GGA-PBEsol predicts that LuCoGa5 (P4/mmm) has a cell volume per atom of 16 Å^3/atom.
r²SCAN+rVV10 predicts that Ba2YAlSe5 (Cmc21) has a cell volume per atom of 29 Å^3/atom.
GGA-PBE gives ZrNiGe (R3m) a cell volume per atom of 17 Å^3/atom.
r²SCAN gives NaFeP (P4/nmm) a cell volume per atom of 17 Å^3/atom.
r²SCAN predicts that LuMoF6 (P4/m) has a cell volume per atom of 18 Å^3/atom.
r²SCAN predicts that V2CoB6 (P6/mmm) has a cell volume per atom of 8 Å^3/atom.
r²SCAN gives Y3NiIr2Sn3 (P-62m) (nonmagnetic calculation) a cell volume per atom of 21 Å^3/atom.
GGA-PBE gives RbMnSb (P4/nmm) a cell volume per atom of 32 Å^3/atom. Measurements on it find a volume of 31.60 Å³/atom (diffraction).
r²SCAN predicts that CoTcO3 (R3) has a cell volume per atom of 11 Å^3/atom.
GGA-PBE predicts that TlAgSe (P-62m) has a cell volume per atom of 25 Å^3/atom. As measured, TlAgSe (Pnma) has a volume of 25.11 Å³/atom (diffraction).
r²SCAN predicts that CsYNb2O7 (Amm2) has a cell volume per atom of 16 Å^3/atom.
r²SCAN predicts that CsHfTaO5 (P21/m) has a cell volume per atom of 17 Å^3/atom.
r²SCAN gives FePtF6 (P-1) a cell volume per atom of 13 Å^3/atom.
r²SCAN+U gives YFe2AsF4 (C2/m) a cell volume per atom of 18 Å^3/atom.
r²SCAN gives Na2ZnF6 (Fm-3m) a cell volume per atom of 12 Å^3/atom.
GGA-PBEsol gives Sr2Ca (P-3m1) a cell volume per atom of 48 Å^3/atom.
r²SCAN predicts that AgPt2O5 (C2/c) has a cell volume per atom of 12 Å^3/atom.
r²SCAN+rVV10 predicts that CaGa2Te4 (P4/nbm) has a cell volume per atom of 31 Å^3/atom.
r²SCAN gives LuP3O9 (Cc) a cell volume per atom of 14 Å^3/atom. As measured, LuP3O9 (R-3) has a volume of 14.67 Å³/atom (100 K, diffraction).
GGA-PBE gives NbRhSb (F-43m) a cell volume per atom of 20 Å^3/atom.
r²SCAN predicts that MgMnO(PO4) (C2/c) has a cell volume per atom of 11 Å^3/atom.
r²SCAN gives ZnAl2ZrN4 (P63mc) a cell volume per atom of 11 Å^3/atom.
GGA-PBE gives TlBaI3 (R3c) a cell volume per atom of 53 Å^3/atom.
r²SCAN+rVV10 gives Cs3As7 (P21) a cell volume per atom of 37 Å^3/atom. In the lab, Cs3As7 (Pbca) shows a volume of 36.98 Å³/atom (diffraction).
r²SCAN gives LaBeBO4 (P63) a cell volume per atom of 10 Å^3/atom.
GGA-PBE gives HoOBr (P4/nmm) a cell volume per atom of 23 Å^3/atom.
r²SCAN+rVV10 gives HgCdZn2Te4 (I-4) a cell volume per atom of 31 Å^3/atom.
r²SCAN gives Be3BrF5 (C2) a cell volume per atom of 15 Å^3/atom.
r²SCAN+U gives CdFeF4 (Pmn21) a cell volume per atom of 14 Å^3/atom.
r²SCAN predicts that Na2PtAs2 (P21/c) has a cell volume per atom of 20 Å^3/atom.
r²SCAN gives Hf3Ni2Rh3B (P-62m) a cell volume per atom of 14 Å^3/atom.
r²SCAN gives VFeNi2 (P4/mmm) a cell volume per atom of 11 Å^3/atom.